Computed values

Task: estimate the LDA result for intermetallic HfTaNbAu in F-43m.
Answer: DOS within ~0.2 eV of E_F 0.835 states/eV per atom and Fermi-surface average of v_F 3.423 10⁵ m/s

Task: estimate the HSEsol result for KBiSeTe in R3m.
Answer: calculated E_g (direct) 1.953 eV

Q: What does r²SCAN give for CdZn7Te8 in P3m1?
A: The effective mass of electrons is 0.11 mₑ.

Task: estimate the PBEsol result for the lanthanum scandium gold oxide LaScAu2O6 in P2/m.
Answer: lowest zone-center optical phonon frequency (negative if imaginary) -56.12 cm-1

Q: What does HSE06 give for In7Sn2 in P-31m (+1.6% biaxial strain in the (11-20) plane)?
A: The DOS within ~0.2 eV of E_F is 0.409 states/eV per atom, the strain energy E_s is 2.971 meV/atom and the average of the two in-plane principal stresses (tension taken as positive) is 1.215 GPa.

Task: estimate the LDA result for intermetallic NbCu2 in Immm (on the lattice of NbNi2).
Answer: DOS within ~0.2 eV of E_F 0.627 states/eV per atom and Fermi-surface average of v_F 3.784 10⁵ m/s

Q: What does PBEsol give for SrHOI in P63mc (at 3 GPa)?
A: The V/N is 20.3 Å3/atom.

Task: estimate the MACE-MPA-0 (machine-learned potential) result for the barium calcium lanthanum oxide BaCaLa2O5 in Immm.
Answer: V/N 17.5 Å3/atom

Q: What does BEEF-vdW give for Zr2CB in Pmma?
A: The E_f is -0.58 eV atom⁻¹.

Q: What does HSE06 give for ordered Al0.5Ga0.5Sb0.25As0.75 in Pmm2?
A: The V/N is 24.4 Å3/atom.

Task: estimate the LDA result for ordered Sn0.25Ge0.75S0.5Se0.5 in R3m (at 3 GPa).
Answer: V/N 20.2 Å3/atom

Task: estimate the r²SCAN+D3(BJ)-ATM result for intermetallic TiRhCu in C2/c (+3% biaxial strain in the (010) plane).
Answer: DOS within ~0.2 eV of E_F 0.485 states/eV per atom, strain energy E_s 25.60 meV/atom and average of the two in-plane principal stresses (tension taken as positive) 9.439 GPa

Task: estimate the mBEEF result for intermetallic La4RuCu in Cmmm (on the lattice of La4RuIr).
Answer: DOS within ~0.2 eV of E_F 1.209 states/eV per atom

Task: estimate the PBEsol+D3 result for SeOF2 in P2_1/m (at 1 GPa) (remark: doubtful: it relaxed to a cell whose proportions differ from the given one's by over 8%).
Answer: V/N 13.7 Å3/atom
Experiment gives SeOF2 (Pca21) at ambient pressure a volume of 16.44 Å³/atom (diffraction).

Task: estimate the BEEF-vdW result for the silver tungsten sulfide Ag2WS4 in I-42m (remark: doubtful: it relaxed to a cell whose proportions differ from the given one's by over 8%; without LO-TO splitting).
Answer: highest optical phonon frequency at Γ 432 cm-1

Q: What does MACE-MPA-0 (machine-learned potential) give for intermetallic PtLi2Cu4 in I4/mmm?
A: The E_f is -0.13 eV atom⁻¹.

Task: estimate the vdW-DF3-opt2 result for BCl3 in P6_3/m (at 2 GPa).
Answer: lowest zone-center optical phonon frequency (negative if imaginary) 64.41 cm-1

Task: estimate the optB88-vdW result for the niobium tungsten vanadium germanide NbWV2Ge2 in P4mm.
Answer: V/N 15.2 Å3/atom

Q: What does r²SCAN give for the sodium iridium fluoride NaIrF6 in R-3 (+3% uniaxial strain along [1-100]) (remark: doubtful: two programs disagree under PBEsol)?
A: The V/N is 14.7 Å3/atom.

Task: estimate the MACE-MPA-0 (machine-learned potential) result for Cs4AuHCl2 in P2/m.
Answer: E_f -1.15 eV atom⁻¹

Task: estimate the r²SCAN+rVV10 result for ordered SnS1.5Te0.5 in P3m1 (on the lattice of Zr2S3Te).
Answer: lowest zone-center optical phonon frequency (negative if imaginary) 24.97 cm-1

Q: What does r²SCAN give for Cs2P2SO5 in Imm2 (+1% biaxial strain in the (001) plane)?
A: The distance from sulfur to the furthest atom in its first coordination sphere is 2.139 Å and the strain perpendicular to the (001) plane is -0.647 %.

Task: estimate the r²SCAN result for the barium antimonide Ba2Sb in I4/mmm.
Answer: lattice parameter a 5.258 Å, c-axis lattice parameter 18.98 Å, mass density 5.017 g/cm³, mean distance to the closest neighbouring atom 3.574 Å and mean bond length at the Sb site for 9-fold coordination 3.716 Å
In the lab, Ba2Sb (I4/mmm) shows a = 5.22, c = 18.46 Å (La2Sb type, X-ray diffraction) and a density of 5.23 g/cm³ (La2Sb type, X-ray diffraction).

Q: What does rVV10 give for the barium thallium vanadium oxide Ba2TlVO6 in I4/m?
A: The V/N is 14.5 Å3/atom.